{"compound": "Ti4GaC2S", "space_group": "P-6m2", "system": "Zn replacing Ga, 1 in every 4 substituted", "method": "rev-vdW-DF2", "mean density of states in a window of roughly ±0.4 eV centred on EF [states/eV per atom]": 0.401}
{"compound": "hafnium platinum silicide (HfPt2Si2)", "space_group": "I4/mmm", "method": "TPSS", "mean density of states in a window of roughly ±0.4 eV centred on EF [states/eV per atom]": 0.519}
{"compound": "intermetallic Ta3W3Mo", "space_group": "Cm", "system": "neutral missing Mo atom, supercell of 28 atoms", "method": "HSE06", "mean density of states in a window of roughly ±0.4 eV centred on EF [states/eV per atom]": 0.607}
{"compound": "YPd4Al3", "space_group": "R-3m", "system": "Ga substituting for Al (7-fold site), 1 in 12", "method": "N12", "remark": "doubtful: it includes the strain energy of another functional's geometry", "substitution energy E_sub [eV]": 0.1}
{"compound": "lead cadmium selenide (PbCd3Se4)", "space_group": "Pm", "method": "MACE-MPA-0+D3(BJ) (machine-learned potential)", "formation energy [eV atom⁻¹]": -0.5}
{"compound": "intermetallic Ti2Mo5", "space_group": "R-3m", "system": "vanadium replacing Mo (site 2 of 3), 1 in every 20 substituted", "method": "r2SCAN+rVV10+SOC", "substitution energy E_sub [eV]": 0.2}
{"compound": "intermetallic RhPt5", "space_group": "P4/mmm", "method": "r2SCAN", "formation energy [eV atom⁻¹]": 0.0}
{"compound": "intermetallic Nb5Fe", "space_group": "C2/m", "method": "HSE06", "mean atomic volume [Å³ per atom]": 17}
{"compound": "rubidium magnesium chromium fluoride (RbMgCrF6)", "space_group": "P312", "system": "Ni replacing Cr, 1 in every 6 substituted", "method": "mBEEF", "remark": "doubtful: it includes the strain energy of another functional's geometry", "substitution energy E_sub [eV]": 4.7}
{"compound": "ScGeNbO6", "space_group": "P42nm", "system": "neutral antisite Ge on the Nb sublattice, supercell of 36 atoms", "method": "BEEF-vdW", "remark": "doubtful: the moment doesn't fit the electron count, so bands are partly filled on this k-mesh", "total spin moment per cell [μB]": 0.772, "largest on-site spin moment [μB]": 0.117}
{"compound": "cesium manganese chloride (CsMnCl3)", "space_group": "R3m", "system": "Cu replacing Mn (site 2 of 3), 1 in every 6 substituted", "method": "DD-PBE0", "calculated largest spacing between adjacent energy levels near the Fermi level [eV]": 4.088, "calculated ε(lowest unoccupied) − ε(highest occupied) [eV]": 0.000, "total spin moment per cell [μB]": 5.999, "largest on-site spin moment [μB]": 4.546}
{"compound": "coesite (SiO2)", "space_group": "C2/c", "system": "H substituting for O (site 2 of 5), 1 in 16", "method": "HSE06", "lattice constant a [Å]": 7.257, "unit cell dimension b [Å]": 12.42, "c-axis length [Å]": 7.192, "mean dopant-site bond length (CN = 2) [Å]": 1.722, "relative change in volume per atom [%]": 2.422}
{"compound": "hafnium zirconium cobalt silicide (HfZrCoSi2)", "space_group": "I-4m2", "method": "r2SCAN", "mean density of states in a window of roughly ±0.4 eV centred on EF [states/eV per atom]": 0.556, "spin polarization around the Fermi energy [%]": 19.47, "Hill-averaged shear modulus GH [GPa]": 45.10, "modulus of elasticity (Hill average) [GPa]": 122.3, "elastic stiffness coefficient c11 [GPa]": 185.9, "elastic stiffness coefficient c12 [GPa]": 127.9}
{"compound": "ordered GaAs0.4Sb0.6", "space_group": "Cm", "method": "r2SCAN", "mean bond length at the As site for 4-fold coordination [Å]": 2.496}
{"compound": "intermetallic CaCuAl", "space_group": "I4/mmm", "system": "(100)-oriented surface, slab thickness = 6.5 Å", "method": "PBEsol", "average nearest-neighbor distance [Å]": 2.649, "slab thickness between the outermost nuclei [Å]": 4.384, "closest atom–atom distance [Å]": 2.380}
{"compound": "barium palladium germanide (BaPdGe3)", "space_group": "I4mm", "system": "(100)-oriented surface, slab thickness = 9.1 Å", "method": "r2SCAN", "remark": "doubtful", "mean density of states in a window of roughly ±0.2 eV centred on EF [states/eV per atom]": 0.380}
{"compound": "chromium manganese ruthenium arsenide (CrMnRuAs)", "space_group": "F-43m", "method": "HSE06", "remark": "doubtful", "magnetic moment per atom [μB/atom]": 0.5}
{"compound": "intermetallic PdNiAgIn2", "space_group": "P3m1", "method": "PET-OMat-S (machine-learned potential)", "mean atomic volume [Å³ per atom]": 19}
{"compound": "tetragonal lanthanum vanadate", "space_group": "I41/amd", "system": "Gd replacing vanadium, 1 in every 6 substituted", "method": "HSE12", "calculated largest spacing between adjacent energy levels near the Fermi level [eV]": 1.774, "calculated ε(lowest unoccupied) − ε(highest occupied) [eV]": 1.648, "total spin moment per cell [μB]": 5, "largest on-site spin moment [μB]": 6.689, "experiment": "LaVO4 (P21/c): optical gap 3.4 eV (roughly, from a Tauc plot that assumes an indirect gap, at room temperature, by diffuse reflectance, on a polycrystal)"}
{"compound": "La2GeI2", "space_group": "R-3m", "system": "sheet, 3 layers", "method": "LDA", "ionization potential (IP) [eV]": 5.1}
{"compound": "Cs3La3TeS5", "space_group": "Cm", "method": "HSE06", "excess enthalpy over a mechanical mixture of R-3m CsLaS2 and R-3m CsLaTe2 [meV/atom]": 16.29}
{"compound": "Mg2Au9Zn", "space_group": "P4/mmm", "method": "HSE06", "remark": "doubtful", "mean density of states in a window of roughly ±0.4 eV centred on EF [states/eV per atom]": 0.227}
{"compound": "magnesium iridium zinc silicide (Mg3Ir2ZnSi2)", "space_group": "P3m1", "method": "optB86b-vdW", "mean density of states in a window of roughly ±0.4 eV centred on EF [states/eV per atom]": 0.254}
{"compound": "IGZO (InGaZnO4)", "space_group": "R3m", "method": "TPSSh", "calculated largest spacing between adjacent energy levels near the Fermi level [eV]": 2.322, "calculated ε(lowest unoccupied) − ε(highest occupied) [eV]": 2.322, "experiment": "InGaZnO4 (R-3m): band gap 3.5 eV (single crystal)"}